orthorhombic TiVGe₄ in No. 22, Nb_V center, on 1 of 6 sublattice sites by DFT-r2SCAN → lattice constant a 4.950 Å, cell parameter along the b axis 8.540 Å, c 8.678 Å, avg. dopant–NN distance (10 neighbors) 2.789 Å, relative change in volume per atom 1.024 %
monoclinic In₅Al₂N₇ in No. 5 by DFT-PBEsol → lattice constant a 10.76 Å, cell parameter along the b axis 4.801 Å, c 7.576 Å
NaMgBO3 in C2/c by DFT-r2SCAN → lattice constant a 4.987 Å, cell parameter along the b axis 8.794 Å, c 5.476 Å, β (conventional cell) 100.7 deg; vs experimental value: a = 5.013, b = 8.801, c = 5.528 Å (295 K, powder X-ray diffraction, on the paper's own axes)
tetragonal Li₂Sn₅ in No. 127, In_Li center, on 1 of 8 sublattice sites by DFT-PBEsol → lattice constant a 10.31 Å, c 3.093 Å, avg. dopant–NN distance (12 neighbors) 3.197 Å, relative change in volume per atom 2.290 %
orthorhombic Mn₂RuPtP₂ in No. 31, Co_Mn center (3-fold site), 25% Co-doped by DFT-PBEsol → lattice constant a 3.575 Å, cell parameter along the b axis 6.050 Å, c 7.193 Å, avg. dopant–NN distance (3 neighbors) 2.286 Å, relative change in volume per atom -0.867 %
trigonal TaWMo₂N₄ in No. 156, B_N center (next to 3 Mo and 3 W), 25% B-doped by DFT-PBEsol → lattice constant a 2.883 Å, c 11.53 Å, avg. dopant–NN distance (6 neighbors) 2.220 Å, relative change in volume per atom 2.994 %
AlB2-type lutetium diboride by DFT-r2SCAN → lattice constant a 3.236 Å, c 3.700 Å, crystallographic density D_x 9.728 g/cm3, mean NN distance 2.122 Å, closest atom–atom distance 1.868 Å; vs experimental value: a = 3.244 Å (AlB2 type), density = 9.656 g/cm³ (X-ray density)
orthorhombic ZrTiSi₂ in No. 26, In_Si center (next to 2 Si, 3 Ti and 4 Zr), on 1 of 16 sublattice sites by DFT-PBEsol → lattice constant a 3.729 Å, cell parameter along the b axis 5.169 Å, c 6.782 Å, avg. dopant–NN distance (9 neighbors) 2.749 Å, relative change in volume per atom 2.079 %
Mg2SnSiO6 in R3, Ga substituting for Si, 1 in 4 by DFT-PBEsol → lattice constant a 5.074 Å, c 13.76 Å, avg. dopant–NN distance (6 neighbors) 1.996 Å, relative change in volume per atom 2.230 %
tetragonal Bi₂O₂S (bismuth oxysulfide) in No. 139 by DFT-PBEsol → lattice constant a 3.819 Å, c 11.91 Å, crystallographic density D_x 9.216 g/cm3, mean NN distance 2.479 Å, average distance between Bi and its 4 nearest neighbours 2.302 Å
rhombohedral In₂Al₂P₃As in No. 160 by DFT-r2SCAN → lattice constant a 4.057 Å, c 39.75 Å
stishovite (silica) in No. 136, Sn_Si center, on 1 of 8 sublattice sites by DFT (LDA) → lattice constant a 4.248 Å, c 2.739 Å, avg. dopant–NN distance (6 neighbors) 1.972 Å, relative change in volume per atom 6.727 %
monoclinic HfW₂TiSi₄ in No. 6, As_Si center (site 1 of 8), on 1 of 16 sublattice sites by DFT-r2SCAN → lattice constant a 6.096 Å, cell parameter along the b axis 4.048 Å, c 9.774 Å, avg. dopant–NN distance (9 neighbors) 2.657 Å, relative change in volume per atom 0.659 %
orthorhombic Al₂PSb in No. 25, Cd_Al center (next to 3 P and 1 Sb), on 1 of 12 sublattice sites by DFT-PBEsol → lattice constant a 4.037 Å, cell parameter along the b axis 12.51 Å, c 5.882 Å, avg. dopant–NN distance (4 neighbors) 2.590 Å, relative change in volume per atom 0.996 %
orthorhombic Sc₂AlN₃ in No. 36 by DFT-PBEsol → lattice constant a 10.65 Å, cell parameter along the b axis 6.136 Å, c 4.452 Å, crystallographic density D_x 3.629 g/cm3, mean NN distance 1.964 Å, average distance between Al and its 4 nearest neighbours 1.945 Å
2H-TaS2 in P63/mmc by PBE+D3(BJ) → lattice constant a 3.300 Å, c 11.73 Å; vs experimental value: a = 3.315, c = 12.1 Å (2s)